Computed values

cubic Li$_{2}$MgPt [F$\bar{4}$3m, no. 216] was studied in DFT-r2SCAN, where its volume-normalized absorption cross-section of a small spherical particle in water, averaged over λ = 700–1350 nm equals 3.4 μm² per μm³ and its volume-normalized absorption cross-section of a small spherical particle in water, averaged over λ = 400–700 nm equals 25.5 μm² per μm³. trigonal Mg$_{2}$CdCl$_{6}$ [P$\bar{3}$1m, no. 162] was studied in r²SCAN+rVV10, where its maximum zone-center phonon frequency without the nonanalytic correction equals 315 1/cm, its wavenumber of the most intense Raman band in the 120–400 cm⁻¹ region equals 243 1/cm, its Raman efficiency of the most intense line between 120 and 400 cm⁻¹ equals 158.3 10⁻⁹ per cm and steradian, its Raman efficiency summed over all non-longitudinal modes between 120 and 400 cm⁻¹ equals 183.0 10⁻⁹ per cm and steradian and its integrated intensity of the strongest Raman peak between 120 and 400 cm⁻¹ relative to the whole spectrum equals 86 %. trigonal Mg$_{2}$PtTe$_{2}$I$_{4}$ [P$\bar{3}$m1, no. 164] was studied in DFT-r2SCAN (remark: or more), where its electron effective mass in the heaviest direction equals 50 m_0. tetragonal LuCoC [P4$_{2}$/mmc, no. 131] was studied in r²SCAN+rVV10, from the optical spectrum, where its free-carrier plasma frequency ω$_{p}$ equals 2.51 eV. Zr2Ir [I4/mcm] was studied in r²SCAN+rVV10, where its volume-normalized absorption cross-section of a small spherical particle in water, averaged over λ = 700–1350 nm equals 5.0 μm² per μm³ and its volume-normalized absorption cross-section of a small spherical particle in water, averaged over λ = 400–700 nm equals 13.9 μm² per μm³. tetragonal LaTcB [P4/nmm, no. 129] was studied in DFT-PBEsol, where its E$_{f}$ equals -0.22 eV atom⁻¹. KInO2 [R-3m] was studied in DFT-r2SCAN, where its calculated E$_{g}$^dir equals 2.98 eV. In experiments on BaSnS2 (monoclinic, P21/c), the band gap is 2.4 eV. Within r²SCAN+rVV10, orthorhombic BaSnS$_{2}$ [Pmn2$_{1}$, no. 31] is found to have a calculated bandgap of 1.05 eV. rhombohedral BaC$_{2}$O$_{2}$N$_{2}$ (barium cyanate) [R$\bar{3}$c, no. 167] was studied in r²SCAN+rVV10, where its magnetic moment per atom equals 0.00 μB per atom. Within r²SCAN+rVV10, triclinic YBr$_{4}$O(ClO$_{2}$) [P$\bar{1}$, no. 2] is found to have a cell volume per atom of 22.9 Å3/atom. Within r²SCAN+rVV10, Rb2Pt3Te4 [Fmmm] is found to have a cell volume per atom of 31.0 Å3/atom. Cu2AlBS4 [I-4] was studied in DFT-r2SCAN, where its crystallographic density D$_{x}$ equals 3.77 g/cc, its decomposition energy ΔE$_{d}$ (compound minus competing phases) equals 12 meV/atom and its cohesive energy of the solid equals 4.37 eV atom⁻¹. CaZrF6 [Cmme] was studied in DFT-r2SCAN, where its magnetic moment per atom equals 0.00 μB per atom. tetragonal CuBe$_{2}$AlB$_{2}$ [P$\bar{4}$m2, no. 115] was studied in DFT-PBEsol, where its phonon-limited resistivity along the most conductive direction at 300 K equals 7.09 uOhm cm, its resistivity anisotropy ρ$_{max}$/ρ$_{min}$ equals 1.40, its electron-phonon resistivity at 77 K in the Ziman approximation equals 0.46 uOhm cm, its temperature coefficient of the phonon-limited resistivity at 300 K equals 0.495 % per K, its electron momentum relaxation time at 300 K (Drude model) equals 13.2 fs and its Drude plasma frequency ω$_{p}$ from PBEsol equals 6.89 eV. Within DFT-PBEsol, cubic LiMgRuGa [F$\bar{4}$3m, no. 216] is found to have a 300 K nanowire resistivity for a square cross section 8 nm on a side of 23.6 uOhm cm. Within DFT-r2SCAN, orthorhombic BiReO$_{4}$ [Cmcm, no. 63] is found to have a minimum plasma frequency over polarization directions of 0.63 eV, a solar-weighted absorptance of a planar surface of 52 % and a light transmittance τ$_{v}$ of a layer of thickness 200 nm under daylight illumination of 0.0 %. TiNbAl2 [P4/mmm] was studied in DFT-r2SCAN, where its √⟨v_F²⟩ equals 5.65 10⁵ m/s. Rb2AgPdI5 [No. 123] was studied in r²SCAN+rVV10, where its calculated bandgap equals 0.14 eV. Within DFT-r2SCAN, monoclinic La$_{2}$InGaO$_{6}$ [P2$_{1}$/c, no. 14] is found to have a cell volume per atom of 13.0 Å3/atom. rhombohedral As$_{2}$Te$_{2}$S [R$\bar{3}$m, no. 166] was studied in DFT-HSE06, where its calculated E$_{g}$^dir equals 1.11 eV. orthorhombic LiTlCdO$_{3}$ [Imm2, no. 44] was studied in DFT-HSE06, where its calculated bandgap equals 1.04 eV. Ti3Mo2Cd [P-3m1] was studied in DFT-r2SCAN, where its E$_{f}$ equals -0.03 eV atom⁻¹. In the lab, BP (F-43m) shows an electronic permittivity of 8.2 (zinc-blende). zinc-blende boron phosphide was studied in HSE06, on the structure from r²SCAN, where its high-frequency dielectric constant (HSE06) equals 8.35. Within DFT-r2SCAN, Sr4Cu3Zn [R3m] is found to have an E$_{f}$ of -0.11 eV atom⁻¹. Within at 1550 nm, r²SCAN carried to HSE06's gap by Miller's rule, Li3AgAl4Te8 [P-4] (wavelength: 1550) is found to have a largest effective NLO coefficient among phase-matching directions at 1550 nm of 0.00 pm/V, a nonlinear optical figure of merit d²/n³ for phase matching at 1550 nm of 0.00 pm²/V², a powder SHG coefficient at 1550 nm of 19.12 pm/V and a maximum second-order NLO coefficient d with the second harmonic co-polarized with the 1550 nm pump of 26.12 pm/V. La2C2I [P-1] was studied in DFT-r2SCAN, where its E$_{f}$ equals -0.87 eV atom⁻¹. Within DFT-r2SCAN, KAlGe [P4/nmm] is found to have a magnetic moment per atom of 0.00 μB per atom. tetragonal K$_{2}$AcClF$_{4}$ [P4/mmm, no. 123] was studied in PBEsol, fully quasi-harmonic, where its direction-averaged CLTE (PBEsol, full QHA, T = 300 K) equals 55.4 ×10⁻⁶ K⁻¹. α-tellurium dioxide was studied in a calculation of effective masses (r²SCAN on HSE06's structure, without spin-orbit coupling), where its effective hole mass m$_{h}$* along the direction of smallest mass equals 2.098 m_0, its hole effective mass in the heaviest direction equals 3.405 m_0 and its splitting between the top two valence bands at the VBM equals 0.69 eV. Measurements on KF (Fm-3m) find a formation enthalpy of -567 kJ/mol, or -2.94 eV/atom (298.15 K, National Bureau of Standards evaluated thermochemical data). CsCl-type potassium fluoride was studied in r²SCAN+rVV10, where its E$_{f}$ equals -2.93 eV atom⁻¹. Au2SO4 [C222] was studied in DFT-PBE, where its cell volume per atom equals 20.2 Å3/atom. hexagonal NaNbO$_{2}$ [P6$_{3}$/mmc, no. 194] was studied in r²SCAN, of the electrons alone, at long wavelengths, where its optical refractive index equals 2.789 and its optical birefringence equals 1.346.